ordered CdTe0.5Se0.5 [I-42d, No. 122] by r2SCAN+rVV10 -> V/N 31.4 Å³/atom
Li8Zn4GaGe2VS16 [I-4, No. 82] by r2SCAN+rVV10 -> E_form -1.08 eV atom⁻¹
AgCu2VTe4 [P-42m, No. 111] by DFT-r2SCAN -> shear modulus of elasticity 15 GPa, tensile modulus 39 GPa
Ni2ZnGaGe2 [R3m, No. 160] by DFT-PBEsol -> shear modulus of elasticity 36 GPa, tensile modulus 98 GPa
Sc2GeO5 [C2/c, No. 15] by DFT-r2SCAN -> V/N 12.7 Å³/atom; vs observed: volume 12.69 Å³/atom (diffraction)
Ru2PdPt [P2/m] by DFT-r2SCAN -> V/N 14.3 Å³/atom
Li2FeAlO4 [P2/m, No. 10] by r2SCAN+U -> shear modulus of elasticity 94 GPa, tensile modulus 230 GPa
Ni3InAs [Pbcm, No. 57], (100) slab by the study of adsorption in the RPA (on RPBE's orbitals and structures) -> ΔE_RPA(top − best non-top site) for CO -0.22 eV
Li4Sr3CaGa3AlN8 [P-1, No. 2] by DFT-r2SCAN -> r2SCAN high-frequency relative permittivity 5.41
YSnO2F [P4/nmm], interstitial H by r2SCAN+rVV10, against HSE06's band edges -> donor energy level below the bottom of the conduction band 1.70 eV, acceptor ionization energy ΔE_A from the valence band edge 1.18 eV, deepest defect transition level, from the nearer of the VBM and CBM 1.18 eV, defect formation energy of interstitial hydrogen in the +1 charge state for E_F at the top of the valence band 0.66 eV
CaAu2O2 [I41/amd, No. 141] by r2SCAN+rVV10 -> E_form -1.18 eV atom⁻¹
KSr9Cu9P9 [R3m, No. 160] by r2SCAN+rVV10 -> density 4.54 g/cm^3, E_compound − E_competing phases 34 meV atom⁻¹, cohesive energy E_c 4.02 eV atom⁻¹, electronic DOS g(E_F) 0.10 per eV per atom
Li3Zn2Be2Al3S10 [P21, No. 4], (102) slab by DFT-r2SCAN -> valence band maximum below the vacuum level 6.39 eV
Sc3Pd20Ge6 [Fm-3m, No. 225] by DFT-r2SCAN -> weighted surface energy of the Wulff shape 1.24 J/m², equilibrium morphology flatness 1, elongation of the Wulff polyhedron 1, sphericity of the Wulff shape 0.92, formation energy E_f of 5 nm NPs -0.454 eV atom⁻¹
AcTaO4 [I41/a, No. 88] by HSE06's gap, shifted by Allen-Heine-Cardona theory (r2SCAN) and a learned potential's expansion (of a structure that only it relaxed) -> renormalized bandgap at 300 K with phonons from r²SCAN 5.63 eV
Sc23RhTe12S24 [Pmm2, No. 25] by HSEsol -> E_form -1.85 eV atom⁻¹